DFT results

Crystal	Space group	Case	experiment	Method	Remark	Result
ordered Ge0.5Si0.5O2	#216	-	-	GGA-PBEsol	-	lattice parameter a 7.684 angstrom; ρ_calc 2.412 g/cc; mean nearest-neighbour (NN) spacing 1.628 angstrom
Bi2SbS3	P-3m1	at 0.5 GPa	-	LDA	doubtful	electronic density of states at the Fermi level N(EF) 0.517 states/eV per atom
Mg1 N2 Si1	#156	in the unit cell of MgGeN2	-	GGA-PBEsol	-	mean nearest-neighbour (NN) spacing 1.825 angstrom; average distance from the Si site to its first coordination shell 1.662 angstrom
3C-AlN	-	-0.75% [111] uniaxial strain	unstrained AlN (P63mc): volume 10.43 Å³/atom (diffraction)	GGA-PBE	-	cell volume per atom 11 A^3/atom
Cd1 Cr3 Mg1 O8	#186	-	-	PBE+U	-	magnetization M 0.5 Bohr magnetons per atom
Zr2InS3	P-3m1	at 1.5 GPa	-	GGA-PBE	-	cell volume per atom 21 A^3/atom
wurtzite InP	-	[1-100] axis strained by +1.6%, remaining dimensions unchanged	-	GGA-PBE	-	lowest zone-center optical phonon frequency (negative if imaginary) 47.26 cm⁻¹
beta-Li3PO4	-	-	volume 9.72 Å³/atom (diffraction)	LDA	-	cell volume per atom 9 A^3/atom
alpha-CaF2	-	under biaxial strain of -0.5% in the (001) plane	-	PW91	-	electron effective mass 0.55 m₀
O4 Si1 Zr1	#65	-	O4 Si1 Zr1 (zircon, tetragonal, I41/amd): highest zone-centre phonon 1008 cm⁻¹ (Raman spectroscopy)	LDA	without LO-TO splitting	highest-frequency Γ mode without LO–TO splitting 851 cm⁻¹
Ga2 Li2 Sr1	#139	under biaxial strain of +2% in the (001) plane	-	GGA-PBE	without LO-TO splitting	highest-frequency Γ mode without LO–TO splitting 341 cm⁻¹
La1 Ni1 Zn2	#65	+3.6% [010] uniaxial strain	-	GGA-PBEsol	-	lattice parameter a 4.066 angstrom; b lattice parameter 18.84 angstrom; c 3.936 angstrom; ρ_calc 7.231 g/cc; mean nearest-neighbour (NN) spacing 2.617 angstrom; shortest La–neighbor distance in the first coordination shell 3.053 angstrom
O4 Ti1 W1	#14	-	-	GGA-PBE	-	density of electronic states g(E) within roughly 0.4 eV on either side of the Fermi level 0.554 states/eV per atom
cubic LaCoO3	Pm-3m	-	volume 11.15 Å³/atom (diffraction)	GGA-PBEsol	-	cell volume per atom 11 A^3/atom
In1 N6 Sc5	#65	under biaxial strain of +1% in the (100) plane	-	r²SCAN	-	cell volume per atom 12 A^3/atom
ordered HfS0.5Se0.5Te	#8	-	-	LDA	doubtful: it includes the strain energy of another functional's geometry	formation energy -1.1 eV per atom